DFT results

We ran r2SCAN meta-GGA on FeTa3S6 (P6322) (remark: the magnetic order is undecided) and found that its largest atomic moment is 3.20 μB, its magnetisation is 0.23 T, its size of the spin polarisation at Fermi level is 12 % and its lead of parallel spins over the best other order is 0.0 meV per magnetic atom.
When monoclinic La$_2$MnPtO$_6$ (P2$_1$/c, No. 14) is calculated with r2SCAN+U, the largest atomic moment is 4.06 μB, the magnetisation is 0.00 T and the lead of parallel spins over the best other order is -27 meV per magnetic atom.
When trigonal Cr$_3$TeBr$_7$ (P3m1, No. 156) is calculated with r2SCAN+U (remark: the magnetic order is undecided), the largest atomic moment is 3.07 μB, the magnetisation is 0.00 T and the lead of parallel spins over the best other order is 0.0 meV per magnetic atom.
We ran r2SCAN+U on MnBr2 (P-1) and found that its largest atomic moment is 4.53 μB, its magnetisation is 0.22 T and its lead of parallel spins over the best other order is -19 meV per magnetic atom. In experiments on MnBr2 (trigonal, P-3m1), the ordered moment is 5 μB (for Mn, 1.35 K).
We ran r2SCAN meta-GGA on cubic FeIr$_4$Al$_3$ (Im-3m, No. 229) and found that its largest atomic moment is 3.35 μB, its magnetisation is 0.00 T, its size of the spin polarisation at Fermi level is 0.0 % and its lead of parallel spins over the best other order is -111 meV per magnetic atom.
When O3-KCrO$_2$ is calculated with r2SCAN+rVV10, the largest atomic moment is 2.43 μB, the magnetisation is 0.00 T and the lead of parallel spins over the best other order is -15 meV per magnetic atom.
We ran r2SCAN meta-GGA on monoclinic KMoF$_4$ (C2/c, No. 15) and found that its largest atomic moment is 1.65 μB, its magnetisation is 0.00 T and its lead of parallel spins over the best other order is -9 meV per magnetic atom.
We ran r2SCAN+rVV10 on orthorhombic TiMoBr$_6$ (F222, No. 22) and found that its largest atomic moment is 2.12 μB, its magnetisation is 0.00 T and its lead of parallel spins over the best other order is -14 meV per magnetic atom.
We ran r2SCAN+U on tetragonal Sr$_2$FeRuO$_6$ (P4/mmm, No. 123) and found that its largest atomic moment is 3.86 μB, its magnetisation is 0.00 T, its size of the spin polarisation at Fermi level is 0.0 % and its lead of parallel spins over the best other order is -67 meV per magnetic atom.
When LuFeO3 (Cmcm) is calculated with r2SCANh, the largest atomic moment is 3.93 μB, the magnetisation is 0.00 T and the lead of parallel spins over the best other order is -55 meV per magnetic atom. In experiments on LuFeO3 (P63cm), the ordered moment is 2.84 μB (for Fe, 6 K, neutron diffraction). In experiments on LuFeO3 (orthorhombically distorted perovskite, Pnma), the saturation magnetisation is 0.0119 T.
When rhombohedral BaMnF$_6$ (R-3m, No. 166) is calculated with DFT (PBE), the largest atomic moment is 2.38 μB, the magnetisation is 0.00 T and the lead of parallel spins over the best other order is -1 meV per magnetic atom.
We ran r2SCAN+rVV10 on triclinic MgMnSbF$_7$ (P1, No. 1) and found that its largest atomic moment is 4.15 μB, its magnetisation is 0.00 T and its lead of parallel spins over the best other order is -0.7 meV per magnetic atom.
We ran r2SCAN meta-GGA on BaTc4Sb12 (Im-3) and found that its largest atomic moment is 0.97 μB, its magnetisation is 0.14 T, its size of the spin polarisation at Fermi level is 44 % and its lead of parallel spins over the best other order is 49 meV per magnetic atom.
We ran HSE06 hybrid DFT on Sr3Fe2TeO9 (P-3c1) and found that its largest atomic moment is 3.89 μB, its magnetisation is 0.00 T and its lead of parallel spins over the best other order is -221 meV per magnetic atom.
We ran r2SCAN+rVV10 on trigonal EuBiGeO$_6$ (P312, No. 149) and found that its largest atomic moment is 5.97 μB, its magnetisation is 0.59 T and its lead of parallel spins over the best other order is 2 meV per magnetic atom.
When monoclinic FeF$_2$ (C2/m, No. 12) is calculated with r2SCAN+U, the largest atomic moment is 3.46 μB, the magnetisation is 0.43 T and the lead of parallel spins over the best other order is -21 meV per magnetic atom. In the lab, FeF2 (amorphous) shows a saturation moment per atom of 1.3 μB (film, approximate; saturated at high field, below 21 K, magnetization). In the lab, FeF2 (rutile, P42/mnm) shows an ordered moment of 4.05 μB (powder, for Fe, neutron diffraction).
When monoclinic MnV$_4$O$_5$ (C2/m, No. 12) is calculated with r2SCAN+U, the largest atomic moment is 4.17 μB, the magnetisation is 0.00 T and the lead of parallel spins over the best other order is -265 meV per magnetic atom.
When tetragonal Os$_2$Zn$_2$In (I4/mmm, No. 139) is calculated with r2SCAN meta-GGA, the largest atomic moment is 0.37 μB, the magnetisation is 0.00 T, the size of the spin polarisation at Fermi level is 0.0 % and the lead of parallel spins over the best other order is 0.0 meV per magnetic atom.
We ran r2SCAN meta-GGA on Gd2NiRh (Fm-3m) and found that its largest atomic moment is 7.09 μB, its magnetisation is 2.07 T, its size of the spin polarisation at Fermi level is 20 % and its lead of parallel spins over the best other order is 5 meV per magnetic atom.
When cubic CaCePt$_2$ (Fm-3m, No. 225) is calculated with DFT (PBE), the largest atomic moment is 0.64 μB, the magnetisation is 0.10 T, the size of the spin polarisation at Fermi level is 70 % and the lead of parallel spins over the best other order is 8 meV per magnetic atom.
When tetragonal ThCo$_2$Ge$_2$ (I4/mmm, No. 139) is calculated with DFT (PBE), the largest atomic moment is 0.69 μB, the magnetisation is 0.18 T, the size of the spin polarisation at Fermi level is 21 % and the lead of parallel spins over the best other order is 9 meV per magnetic atom.
When rhombohedral CeSn$_4$As$_5$ (R-3m, No. 166) is calculated with r2SCAN meta-GGA (remark: the magnetic order is undecided), the largest atomic moment is 1.02 μB, the magnetisation is 0.00 T, the size of the spin polarisation at Fermi level is 0.0 % and the lead of parallel spins over the best other order is 0.0 meV per magnetic atom.
When orthorhombic Cr$_5$ReB$_4$ (Amm2, No. 38) is calculated with r2SCAN meta-GGA, the largest atomic moment is 0.94 μB, the magnetisation is 0.00 T, the size of the spin polarisation at Fermi level is 0.0 % and the lead of parallel spins over the best other order is -15.9 meV per magnetic atom.
We ran r2SCAN+U on rhombohedral Cs$_3$Mo$_2$F$_9$ (R3m, No. 160) and found that its largest atomic moment is 1.62 μB, its magnetisation is 0.00 T and its lead of parallel spins over the best other order is -70 meV per magnetic atom.
We ran r2SCAN meta-GGA on triclinic Mn$_5$O$_6$(P$_2$O$_7$) (P-1, No. 2) and found that its largest atomic moment is 3.81 μB, its magnetisation is 0.00 T and its lead of parallel spins over the best other order is -33 meV per magnetic atom.
We ran r2SCAN+rVV10 on monoclinic BaFe$_2$O$_4$·H$_2$O (Cm, No. 8) and found that its largest atomic moment is 3.44 μB, its magnetisation is 0.00 T and its lead of parallel spins over the best other order is -474.2 meV per magnetic atom.
When rhombohedral Mn$_2$Fe$_3$VO$_8$ (R-3m, No. 166) is calculated with r2SCAN+U, the largest atomic moment is 3.97 μB, the magnetisation is 0.23 T and the lead of parallel spins over the best other order is -150 meV per magnetic atom.
When La2ZnVO6 (P21/c) is calculated with r2SCAN+U, the largest atomic moment is 0.78 μB, the magnetisation is 0.10 T and the lead of parallel spins over the best other order is 1 meV per magnetic atom.
We ran r2SCAN meta-GGA on EuCd2Sb2 (P-3m1) and found that its largest atomic moment is 6.92 μB, its magnetisation is 0.54 T, its size of the spin polarisation at Fermi level is 65 % and its lead of parallel spins over the best other order is 1 meV per magnetic atom. When EuCd2Sb2 (P-3m1) is measured, the saturation moment per atom is 1.39 μB (trigonal layered, CaAl2Si2 type, single crystal, 1.8 K, SQUID magnetization).
We ran r2SCAN+rVV10 on Rb2NiBr6 (Fm-3m) and found that its largest atomic moment is 1.00 μB and its magnetisation is 0.09 T.
We ran r2SCAN meta-GGA on orthorhombic K$_2$CrO$_2$ (Immm, No. 71) and found that its largest atomic moment is 2.86 μB, its magnetisation is 0.00 T and its lead of parallel spins over the best other order is -22 meV per magnetic atom.
When Ba3Mn9Sb2As6 (I-4m2) is calculated with r2SCAN+rVV10, the largest atomic moment is 4.29 μB, the magnetisation is 0.12 T and the lead of parallel spins over the best other order is -372 meV per magnetic atom.